DFT results

## HfCoSi (F-43m)
DFT-PBEsol results
lattice parameter a: 5.718 angstrom
ρ: 9.432 g cm⁻³
mean nearest-neighbour distance: 2.476 angstrom

## As<sub>2</sub>In<sub>3</sub>P (P3m1), -1.5% biaxial strain parallel to (0001)
DFT-PBE results
lattice parameter a: 4.246 angstrom
unit-cell edge length c: 10.66 angstrom
ρ: 5.240 g cm⁻³
mean nearest-neighbour distance: 2.607 angstrom
shortest P–neighbor distance in the first coordination shell: 2.577 angstrom
longest P–X distance (X = first-shell neighbor): 2.591 angstrom

## GaN<sub>3</sub>ScY (P3m1), -1% biaxial strain parallel to (0001)
DFT-PBE results
lattice parameter a: 3.235 angstrom
unit-cell edge length c: 7.815 angstrom
ρ: 5.757 g cm⁻³
mean nearest-neighbour distance: 2.252 angstrom
shortest Y–neighbor distance in the first coordination shell: 2.358 angstrom
longest Y–X distance (X = first-shell neighbor): 2.360 angstrom

## BaSrTi2O6 (Cm)
DFT-PBEsol results
lattice parameter a: 7.950 angstrom
length of lattice vector b: 7.855 angstrom
unit-cell edge length c: 3.934 angstrom
ρ: 5.633 g cm⁻³
mean nearest-neighbour distance: 2.064 angstrom
angle between the a and c axes of the conventional cell: 90.12 degrees

## CoCuInNi (F-43m)
DFT (LDA) results
lattice parameter a: 5.827 angstrom
ρ: 9.937 g cm⁻³
mean nearest-neighbour distance: 2.523 angstrom

## AgAu<sub>2</sub>In<sub>2</sub> (P3m1), at 2 GPa
PBE+D3(BJ) results
lattice parameter a: 3.026 angstrom
unit-cell edge length c: 24.84 angstrom
ρ: 12.33 g cm⁻³
mean nearest-neighbour distance: 2.931 angstrom
shortest Au–neighbor distance in the first coordination shell: 2.837 angstrom
longest Au–X distance (X = first-shell neighbor): 3.039 angstrom

## Ni<sub>3</sub>Rb<sub>2</sub>S<sub>4</sub> (Fmmm), uniaxial strain ε = -0.75% along [010]
DFT-PBEsol results
lattice parameter a: 5.826 angstrom
length of lattice vector b: 9.784 angstrom
unit-cell edge length c: 13.61 angstrom
ρ: 4.071 g cm⁻³
mean nearest-neighbour distance: 2.435 angstrom
shortest S–neighbor distance in the first coordination shell: 2.177 angstrom
measured: Ni3Rb2S4 (Fmmm): a = 9.926, b = 13.649, c = 5.875 Å (powder X-ray diffraction, on the paper's own axes)

## 4H-Se<sub>2</sub>Sn
PBE+D3(BJ) results
lattice parameter a: 3.839 angstrom
unit-cell edge length c: 12.02 angstrom
ρ: 5.990 g cm⁻³
mean nearest-neighbour distance: 2.732 angstrom
shortest Se–neighbor distance in the first coordination shell: 2.730 angstrom
longest Se–X distance (X = first-shell neighbor): 2.735 angstrom
measured: Se2Sn (trigonal, P-3m1): density 6.01 g/cm³

## DyCrTeO6 (P-31c)
PBE+U results
lattice parameter a: 5.187 angstrom
unit-cell edge length c: 9.804 angstrom

## Cd<sub>2</sub>HgS<sub>3</sub> (P3m1)
DFT-PBEsol results
lattice parameter a: 4.133 angstrom
unit-cell edge length c: 20.23 angstrom
ρ: 5.789 g cm⁻³
mean nearest-neighbour distance: 2.527 angstrom

## AuCu<sub>2</sub>Sn (Amm2)
DFT-PBE results
lattice parameter a: 4.353 angstrom
length of lattice vector b: 5.946 angstrom
unit-cell edge length c: 10.24 angstrom
ρ: 11.10 g cm⁻³
mean nearest-neighbour distance: 2.714 angstrom

## AlGa<sub>2</sub>Sb<sub>3</sub> (I-4m2)
DFT-PBEsol results
lattice parameter a: 4.345 angstrom
unit-cell edge length c: 18.34 angstrom
ρ: 5.102 g cm⁻³
mean nearest-neighbour distance: 2.653 angstrom